Computed values

strontium aluminum silicide (Sr2AlSi3) (space group Imm2) by r2SCAN -> superconducting gap variation across the Fermi surface (r2SCAN, SOC-corrected where applicable) 47 %, clean-limit λL (r2SCAN, SOC-corrected where applicable) 62 nm, clean-limit coherence length (r2SCAN, with any SOC correction) 426 nm, λep⟨(ħω)²⟩ in r²SCAN, including any correction for spin–orbit coupling 276 meV², logarithmic average phonon frequency ω_log in r2SCAN, including any spin-orbit correction 18.4 meV
CrAl3 (space group I4/mmm) by r2SCAN -> maximum atomic magnetic moment μ_max 2.74 μ_B, μ_0M_s 0.00 T, absolute value of the spin polarization at EF 0.00 %, energy advantage of parallel spin alignment over the best alternative arrangement -198 meV per magnetic atom
h-GaTe by Boltzmann equation in r²SCAN+rVV10 -> ratio of coherence conductivity κc to total lattice thermal conductivity κL at room temperature (BTE with the r2SCAN functional) 0.29 %, highest-to-lowest directional ratio of lattice thermal conductivity κl at room temperature obtained by solving the BTE with r2SCAN force constants 10.00, lowest directional κL at room temperature (r2SCAN, phonon BTE) 1.80 W/m-K, mean phonon Γ/ω at room temperature (r2SCAN BTE) 0.63 %, average κL at room temperature (BTE, r2SCAN) 12.57 W/m-K; vs experiment: GaTe (C2/m): thermal conductivity = 8 W/(m K) (single crystal, 300 K, laser flash)
Y6PoO12 (space group R-3) by r²SCAN+rVV10 -> mean atomic volume 13.8 Å3/atom
Rh4GeAs3 (space group Pm) by r2SCAN -> bulk modulus B0 176 GPa
Al2TeS2 (space group I4_1md) by r²SCAN+rVV10, for one domain at 0 K -> magnitude of the longitudinal piezoelectric coefficient d33 along c 3.4 pC/N
Hf2Zr2N3 (space group C2/m) by r²SCAN with the coupling to phonons -> Sommerfeld constant γ from r2SCAN 8.64 mJ/(mol K²)
intermetallic TiNiIr2 (space group Cmmm) by r2SCAN -> E_f -0.69 eV atom⁻¹
ordered ZnTe0.25Se0.75 (space group R3m) by HSEsol -> high-frequency dielectric constant ε∞ 6.53, lowest zone-centre optical mode frequency 39 cm-1, highest zone-centre phonon wavenumber with the longitudinal-optical (LO) correction 250 cm-1
wurtzite-derived MgGeN2, temperature: 300, mass of: Ge, mass: 118.7 by Boltzmann equation in the hybrid HSE06, with Ge's mass set to 118.7 -> relative coherence contribution to the lattice thermal conductivity at room temperature (BTE, HSE06, mass of one element modified) 0.31 %, relative contribution of four-phonon processes to the scattering of heat-carrying modes at room temperature, from the HSE06 Boltzmann transport equation with the atomic mass of one element modified 1.9 %, MFP above which phonons carry half of the heat at room temperature (HSE06 Boltzmann transport, mass of one element altered) 381.4 nm, a-axis phonon thermal conductivity κph at room temperature from HSE06 Boltzmann transport with one element's mass artificially changed 55.89 W/m-K, b-axis lattice thermal conductivity κ_lat at room temperature with mass substitution on one element (HSE06, phonon BTE) 58.27 W/m-K, κph parallel to c at room temperature from the Peierls–Boltzmann equation at the HSE06 level, with one element assigned a different mass 61.21 W/m-K
SrCu3As2 (space group C2/m) by phonons alone in r²SCAN, at 300 K -> r2SCAN electron mean free path at room temperature 6.0 nm
Mg2CoTa2O8 (space group C2/c), temperature: 300 by HSE06 (remark: without scattering by spins) -> highest principal lattice thermal conductivity at room temperature from the Peierls–Boltzmann equation with the HSE06 hybrid functional 5.37 W/m-K, average lattice thermal conductivity without isotope scattering at room temperature from the Boltzmann transport equation using HSE06 4.38 W/m-K, κL along a at room temperature (HSE06, BTE) 3.87 W/m-K, lattice contribution to the thermal conductivity along b at room temperature (Boltzmann transport, HSE06 hybrid functional) 3.96 W/m-K, κL,c (300 K, BTE, HSE06) 5.28 W/m-K